Calculated properties

RPBE run on majindeite (Mg2Mo3O8) (remark: doubtful: the cell's symmetry or starting geometry may have kept it from a lower structure) finished: density of states N(E) averaged over approximately E_F ± 0.4 eV = 0.069 states/eV per atom
GGA-PBE run on TaMoSe4 (P-6m2, hexagonal), Va_Mo[0] defect, 24-atom supercell finished: density of states N(E) averaged over approximately E_F ± 0.4 eV = 0.703 states/eV per atom
GGA-PBEsol run on TaNbC (P3m1), Sc substituting for Nb, 1 in 9 finished: density of states N(E) averaged over approximately E_F ± 0.4 eV = 0.436 states/eV per atom
DFT-LDA run on SnGe2 (P3m1, trigonal) (remark: doubtful) finished: density of states N(E) averaged over approximately E_F ± 0.4 eV = 0.066 states/eV per atom
PBE+rVV10L run on HfTaSe2Te2 (Pm), Br substituting for Se (next to 2 Hf and 1 Ta), 1 in 8 finished: density of states N(E) averaged over approximately E_F ± 0.4 eV = 0.417 states/eV per atom
GGA-PBEsol run on AuAg9InSn (Pm, monoclinic), Li_Ag defect (next to 8 Ag, 2 Au and 2 Sn), substitution level 1/18 finished: density of states N(E) averaged over approximately E_F ± 0.4 eV = 0.288 states/eV per atom
r²SCAN run on VWGe2Si2 (Amm2, orthorhombic), Ge_V[0] defect, 36-atom supercell finished: density of states N(E) averaged over approximately E_F ± 0.4 eV = 0.288 states/eV per atom
GGA-PBEsol run on TaSiC2 (P63mc, hexagonal), Si_i[0] defect, 32-atom supercell finished: density of states N(E) averaged over approximately E_F ± 0.4 eV = 0.345 states/eV per atom
GGA-PBE run on AuCd3 (Pm-3m), Ga substituting for Au, 1 in 8 finished: density of states N(E) averaged over approximately E_F ± 0.4 eV = 0.278 states/eV per atom
DFT-LDA run on Ag5NiSn2 (Pmm2) finished: density of states N(E) averaged over approximately E_F ± 0.4 eV = 0.374 states/eV per atom
GGA-PBEsol run on Mn3Si (Fm-3m) (remark: doubtful) finished: density of states N(E) averaged over approximately E_F ± 0.4 eV = 0.857 states/eV per atom, DOS spin polarization near E_F = 69.65 %, largest single-site spin moment (m_max) = 2.243 μ_B [experimental value: ordered moment = 0.19 μB (single crystal, for Mn, single-crystal neutron diffraction)]
GGA-PBE run on W2MoSi6 (C2/m, monoclinic), Va_Si[0] defect (next to 3 Mo, 5 Si and 2 W), 27-atom supercell finished: density of states N(E) averaged over approximately E_F ± 0.4 eV = 0.345 states/eV per atom
DFT-LDA run on MoSi2-type Hf2Cu (I4/mmm, tetragonal), O_i[0] defect, 27-atom supercell finished: density of states N(E) averaged over approximately E_F ± 0.4 eV = 0.592 states/eV per atom
AM05 run on W3Mo2N5 (Cm), Ta substituting for W (site 3 of 3), 11.1% Ta finished: density of states N(E) averaged over approximately E_F ± 0.4 eV = 0.506 states/eV per atom
GGA-PBEsol run on VFe2Al (Fm-3m) finished: density of states N(E) averaged over approximately E_F ± 0.4 eV = 0.314 states/eV per atom
PBE+D3(BJ) run on TaW2MoS8 (Pmm2, orthorhombic), Cl_S defect (next to 2 Ta and 1 W), substitution level 1/16 finished: density of states N(E) averaged over approximately E_F ± 0.4 eV = 0.133 states/eV per atom
GGA-PBE run on WSiC2 (P63mc) finished: density of states N(E) averaged over approximately E_F ± 0.4 eV = 0.389 states/eV per atom
MS2 run on Li6CuAl (P-6m2, hexagonal), Ag_Li defect (site 1 of 2), 8.33% Ag substitution finished: density of states N(E) averaged over approximately E_F ± 0.4 eV = 0.355 states/eV per atom
vdW-DF-C09 run on NbSiC2 (P63mc, hexagonal), C_Si[0] defect, 32-atom supercell finished: density of states N(E) averaged over approximately E_F ± 0.4 eV = 0.387 states/eV per atom
optB88-vdW run on Mg2MoN2Cl (P-6m2, hexagonal) (remark: doubtful) finished: density of states N(E) averaged over approximately E_F ± 0.4 eV = 0.453 states/eV per atom
r²SCAN run on Ba2FeNbO6 (P4/mmm, tetragonal), Cl_O defect (next to 1 Fe and 1 Nb), 16.7% Cl substitution (remark: not the ground state) finished: density of states N(E) averaged over approximately E_F ± 0.4 eV = 0.208 states/eV per atom, DOS spin polarization near E_F = -62.99 %, total spin magnetic moment of the cell = 3.889 μ_B, largest single-site spin moment (m_max) = 3.660 μ_B
GGA-PBEsol run on ZrTa2C3 (P2/m, monoclinic) finished: density of states N(E) averaged over approximately E_F ± 0.4 eV = 0.299 states/eV per atom
GGA-PBE run on Li2PtSb (F-43m, cubic), Va_Sb[0] defect, 32-atom supercell finished: density of states N(E) averaged over approximately E_F ± 0.4 eV = 0.316 states/eV per atom
r²SCAN run on CaCuO2 (P4/mmm), neutral Cu vacancy, 32-atom cell finished: density of states N(E) averaged over approximately E_F ± 0.4 eV = 0.159 states/eV per atom
DFT-LDA run on La2Sb (I4/mmm, tetragonal), Bi_Sb defect, substitution level 1/10 finished: density of states N(E) averaged over approximately E_F ± 0.4 eV = 1.128 states/eV per atom
GGA-PBE run on WN (P63mc, hexagonal), (10-10)-oriented surface, thickness t = 5.0 Å (remark: doubtful) finished: density of states N(E) averaged over approximately E_F ± 0.4 eV = 0.779 states/eV per atom
vdW-DF-cx run on PdPtGeSi (Pmn21, orthorhombic) finished: density of states N(E) averaged over approximately E_F ± 0.4 eV = 0.253 states/eV per atom
r²SCAN run on NiAs-type PtSn, Va_Sn[0] defect, 32-atom supercell finished: density of states N(E) averaged over approximately E_F ± 0.4 eV = 0.368 states/eV per atom
GGA-PBEsol run on ZrGeSb (P4/nmm, tetragonal), Zr_i[0] defect, 24-atom supercell finished: density of states N(E) averaged over approximately E_F ± 0.4 eV = 0.311 states/eV per atom
RPBE run on TiTaNbC3 (P3m1, trigonal) finished: density of states N(E) averaged over approximately E_F ± 0.4 eV = 0.333 states/eV per atom
GGA-PBEsol run on L12 LaPd3 (Pm-3m) (remark: doubtful) finished: density of states N(E) averaged over approximately E_F ± 0.4 eV = 0.244 states/eV per atom
GGA-PBE run on Sn3SiGe4 (P3m1, trigonal), Va_Ge[0] defect (site 2 of 4), 32-atom supercell finished: density of states N(E) averaged over approximately E_F ± 0.4 eV = 0.234 states/eV per atom